Simulation summary

Bi3HfHgLa (P2_1/m) / PBEsol / volume 27.9 Å³/atom
Zn2Hg3MgS2Se4 (P1) / PET-OMat-S+D3(BJ) (machine-learned potential) / shear modulus (Hill average) 17.50 GPa / Young's modulus (Hill average) 47.46 GPa / highest zone-centre vibration of the computed cell 340.7 cm⁻¹ / energy of mixing from Mg2ZnSSe2 and Hg2ZnSSe2 in the Imm2 structure 2.829 meV/atom / Poisson's ratio (Hill average) 0.356 / longitudinal speed of sound in a polycrystal 3.541 km/s
Pd2B (Pnnm), uniaxial strain ε = -1% along [001] / r²SCAN / longest distance from Pd to its first shell of neighbours 2.141 Å / mean transverse strain 0.342 %
Li4SrBa (Immm) / r²SCAN / density of states within about 0.2 eV of the Fermi level 0.703 states/eV per atom
GaAl3P2As2 (Amm2), uniaxial strain ε = -0.8% along [100] / HISS / calculated band gap 2.14 eV
Rb3CsH4Po4 (Imm2) / PBEsol / formation energy -0.48 eV/atom
SiC (Imm2) / PBEsol (remark: without LO-TO splitting) / highest zone-center phonon frequency 908 cm-1; vs measured: SiC (3-layer polytype, F-43m): highest zone-centre phonon = 795 cm⁻¹ (Raman)
TiCu4Al3 (I4/mmm) / MACE-MPA-0 (machine-learned potential) / elastic constant C44 78.37 GPa / Poisson's ratio (Hill average) 0.322 / longitudinal speed of sound in a polycrystal 5.834 km/s / transverse speed of sound in a polycrystal 2.989 km/s / elastic Debye temperature 417.6 K
NiFeCo2Zr2 (C2/m) / EAM (force field) / lowest optical phonon at the zone centre (negative if imaginary) 111.0 cm⁻¹
RuCu4Al5 (P4/mmm) / PBEsol / density of states within about 0.2 eV of the Fermi level 0.212 states/eV per atom / shear modulus (Hill average) 69.34 GPa / Young's modulus (Hill average) 179.5 GPa / elastic constant C11 198.9 GPa / elastic constant C12 123.4 GPa / elastic constant C13 110.7 GPa
L12 Ni3Pd (Pm-3m) / WC / calculated band gap 0.00 eV
AlGa2Mn3 (Cmmm), sheared by +3% between the [010] and [001] axes / HSE06 / calculated band gap 0.00 eV
MgSr5S6 (C2/m), uniaxial strain ε = -2.4% along [010] / PBEsol / energy relative to the unstrained cell 3.592 meV/atom / uniaxial stress, positive in tension -1.917 GPa
LiAu4 (I4/mmm) / LDA / calculated band gap 0.00 eV
V2MoO8 (Cmm2) / GW (G0W0 from HSE06) / calculated smallest direct gap 3.047 eV
Mo2PtNi (I4/mmm) / HISS+SOC / density of states within about 0.2 eV of the Fermi level 0.662 states/eV per atom / mean Fermi velocity 3.720 10⁵ m/s
WCrSb4 (I422) / PBEsol / density of states within about 0.4 eV of the Fermi level 0.711 states/eV per atom / spin polarisation near the Fermi level 6.43 % / highest zone-centre vibration of the computed cell 194.6 cm⁻¹ / largest spin moment on one atom 2.326 μB / energy of mixing from CrSb2 and WSb2 in the I4/mcm structure -3.337 meV/atom
Cd5Mg2STe6 (R3m) / GW (G0W0 from r2SCAN) / calculated smallest direct gap 1.414 eV
Zn2MgO3 (I4/mmm) / PBEsol / calculated band gap 1.49 eV; vs measured: Zn2MgO3 (alloy, P63mc): band gap = 3.99 eV (film, optical transmission)
Sr3Bi2S4Te2 (R-3m) / HSE06+D3(BJ) / mean electron effective mass 0.20 m_e
Ta5NbIr2Ni4 (I4/mmm) / r²SCAN / density of states within about 0.4 eV of the Fermi level 0.881 states/eV per atom / highest zone-centre vibration of the computed cell 228.9 cm⁻¹ / energy of mixing from Nb3IrNi2 and Ta3IrNi2 in the P4/mmm structure -2.610 meV/atom
Bi2OS2 (P4/nmm), ε_biax = +2% in the (001) plane / HSE06+D3 / calculated smallest direct gap 1.290 eV / energy relative to the unstrained cell 9.728 meV/atom / mean in-plane stress, positive in tension 3.694 GPa; vs measured: Bi2OS2 (P4/nmm): optical gap = 0.99 eV (from a Tauc plot that assumes a direct transition, at an unstated temperature, by diffuse reflectance, on a powder)
CuAg (Fd-3m), on the lattice of PdAg / r²SCAN / mean distance to the nearest neighbour 2.825 Å / mean distance from the Cu site to its 12 nearest neighbours 2.825 Å
monoclinic HfO2 (P21/c), -2.4% uniaxial strain along [100] / r²SCAN (remark: without LO-TO splitting) / highest zone-center phonon frequency 789 cm-1; vs measured: unstrained HfO2 (P21/c): highest zone-centre phonon = 773 cm⁻¹ (Raman scattering)
Ag2ZnSnTe4 (I-4), +2.25% biaxial strain in the (001) plane / r2SCAN+SOC / energy relative to the unstrained cell 4.126 meV/atom / mean in-plane stress, positive in tension 0.891 GPa
In5AlNi2Co4 (I4/mmm) / MACE-MPA-0 (machine-learned potential) / formation energy -0.03 eV/atom
PtRhSc2 (P4/mmm) / LDA / formation energy -1.12 eV/atom
ZnAlNO (Pca21) / r²SCAN / calculated band gap 2.74 eV
TiAg4GeS6 (P1) / LDA (remark: doubtful: it includes the strain energy of another functional's geometry) / formation energy -0.45 eV/atom
In3AlPAs3 (Pmm2), at 1 GPa / PBEsol / calculated smallest direct gap 0.347 eV
L12 Pt3In (Pm-3m), +2.25% uniaxial strain along [111] / PBEsol / lowest optical phonon at the zone centre (negative if imaginary) 95.78 cm⁻¹
K4Na2AsP (P-6m2) / HSE06 / lowest optical phonon at the zone centre (negative if imaginary) 61.59 cm⁻¹